With PBE+SOC, we obtain for simple cubic antimony (remark: doubtful) an electronic DOS in a window of about ±0.2 eV centered on the Fermi energy of 0.509 states/eV per atom. With r²SCAN, we obtain for NbN (Fm-3m) (at 5 GPa) a V/N of 10.8 Å^3/atom. In experiments on NbN (Fm-3m) at ambient pressure, the volume is 10.52 Å³/atom (diffraction). With HSE06@PBE, we obtain for MgGeSn2N4 (C2) a calculated band gap of 1.50 eV. With MACE-MPA-0 (machine-learned potential), we obtain for GdBi2O4Br (P4/mmm) a formation enthalpy of -2.14 eV per atom. Calculations on Hf2Zr2C3N (R3m, #160) with MACE-MPA-0 (machine-learned potential) yield a formation enthalpy of -1.19 eV per atom. With LDA, we obtain for ordered HgS0.5Se0.5 (R3m, #160) (remark: doubtful) a c-axis length of 20.68 angstrom. Calculations on Ga3ScO6 (R-3, #148) with PBEsol yield a formation enthalpy of -2.35 eV per atom. With optB88-vdW, we obtain for ZrSSe (P3m1, #156) (+1.2% uniaxial strain parallel to [11-20]) a lowest q = 0 optical phonon frequency ν_opt (minus sign if imaginary) of 108.7 1/cm. Calculations on rock-salt cadmium oxide with LDA yield a K0 of 165 GPa. Measurements on it find a bulk modulus of 147 GPa (powder, high-pressure X-ray diffraction). Calculations on In7N2P3As2 (Cm, #8) ((010) biaxial strain, ε = -1.5%) with GFN1-xTB (tight binding) yield a strain energy of 3.002 meV per atom and an average in-plane stress (tensile positive) of -1.353 GPa. Calculations on rhombohedral antimony triiodide (R-3, #148) ((0001) biaxial strain, ε = -0.5%) with PBE+D3(BJ) yield a cell parameter a of 7.356 angstrom, a c-axis length of 20.55 angstrom, a density of 5.199 g/cm3, a mean NN distance of 3.016 angstrom, a minimum first-shell coordination distance d_min of I of 3.016 angstrom and a first-shell I bond distance (max.) of 3.047 angstrom. In the lab, unstrained SbI3 (hexagonal, R-3) shows a density of 4.917 g/cm³ (290 K). In the lab, unstrained SbI3 (rhombohedral, R-3) shows a = 7.505, c = 20.966 Å (300 K, hexagonal setting, synchrotron powder XRD). With r2SCAN+rVV10, we obtain for CoPd2NiAl4 (I4mm, #107) a net magnetization of 0.19 μ_B/atom. With GFN1-xTB (tight binding), we obtain for rhombohedral tungsten disulfide (+2% strain along [0001], no Poisson relaxation) a hole effective mass (harmonic mean over directions) of 0.680 m_0, a strain energy of 1.427 meV per atom and an axial stress under uniaxial loading (tensile positive) of 1.258 GPa. As measured, WS2 (single-layer 2H, P63/mmc) has a hole mass of 0.45 m_e (monolayer, doped, 85 K, ARPES). Calculations on SbTiO3 (P4mm, #99) with PBE yield an electronic DOS in a window of about ±0.2 eV centered on the Fermi energy of 0.296 states/eV per atom, a spin polarization ratio near the Fermi energy of 67.31 % and a maximum local spin moment of 0.793 μ_B. Calculations on paraelectric lithium niobate with PBEsol yield a cell parameter a of 5.177 angstrom, a c-axis length of 13.64 angstrom, a density of 4.654 g/cm3 and a mean NN distance of 1.967 angstrom. When LiNbO3 (R-3c) is measured, a = 5.138, c = 13.499 Å (diffraction). When LiNbO3 (trigonal 3m, R3c) is measured, the density is 4.64 g/cm³ (single crystal). Calculations on IrNiSi (F-43m, #216) with PBE yield a density of 10.84 g/cm3, a mean NN distance of 2.404 angstrom, a cell parameter a of 5.551 angstrom and an Ir-site bond length averaged over the 4 nearest neighbours of 2.404 angstrom. With MACE-MPA-0 (machine-learned potential), we obtain for Hf2Ag (I4/mmm, #139) a formation enthalpy of -0.12 eV per atom. With PBEsol, we obtain for ordered Sn0.5Si0.5O2 (Pmmm, #47) (external pressure of 5 GPa) a calculated band gap of 1.96 eV. With PBE, we obtain for α-pentatantalum trisilicide a cell parameter a of 6.561 angstrom, a c-axis length of 11.95 angstrom, a density of 12.78 g/cm3 and a mean NN distance of 2.575 angstrom. Experiment gives it a = 9.862, c = 5.05 Å (W5Si3 type (D8m)) and a density of 13.06 g/cm³ (X-ray). Calculations on AlB3P4 (P-43m, #215) with PBE yield a hole effective mass (harmonic mean over directions) of 0.296 m_0. Calculations on Ru3Ir (R-3m, #166) with PBEsol yield a density of 15.19 g/cm3, a mean NN distance of 2.658 angstrom, a cell parameter a of 2.675 angstrom, a c-axis length of 26.23 angstrom and an Ir-site bond length averaged over the 12 nearest neighbours of 2.688 angstrom. Calculations on HfTi2N3 (I4/mmm, #139) with WC yield an electronic DOS in a window of about ±0.2 eV centered on the Fermi energy of 0.362 states/eV per atom. Calculations on SnPtS4 (P2/m) (at 1 GPa) with vdW-DF-cx yield a V/N of 19.6 Å^3/atom. With PBE, we obtain for TaV2C3 (P-6m2) a lowest q = 0 optical phonon frequency ν_opt (minus sign if imaginary) of 94.35 1/cm. Calculations on SrCaRu2O6 (Amm2) with PBEsol (remark: doubtful: the k-mesh, or the interpolation on it, may be too coarse) yield a net magnetization of 0.01 μ_B/atom. Calculations on TiFeO3 (R3c, #161) (+0.8% uniaxial strain parallel to [0001]) with PBE yield a net magnetization of 0.00 μ_B/atom. Calculations on ordered Hf0.6Zr0.4N (C2/m, #12) (-2% uniaxial strain parallel to [100]) with r²SCAN yield an electronic DOS in a window of about ±0.2 eV centered on the Fermi energy of 0.308 states/eV per atom, a strain energy of 4.946 meV per atom and an axial stress under uniaxial loading (tensile positive) of -6.945 GPa. With PET-OMAD-S (machine-learned potential), we obtain for KCu4Se3 (P4/mmm, #123) a formation enthalpy of -0.35 eV per atom. Calculations on SnSi3CGe3 (Cm, #8) ((010) biaxial strain, ε = +0.75%) with GFN1-xTB (tight binding) yield a V/N of 20.5 Å^3/atom. With r²SCAN, we obtain for Cd2ZnSeTe2 (P3m1) a calculated lowest direct band-gap energy E_dir of 0.859 eV. With PBE+U, we obtain for CsRb2V2F9 (P63/mmc, #194) a cell parameter a of 6.305 angstrom and a c-axis length of 15.14 angstrom. Calculations on ordered AlAs0.4Sb0.6 (I-4m2, #119) ((001) biaxial strain, ε = +0.5%) with PBEsol yield a V/N of 26.8 Å^3/atom.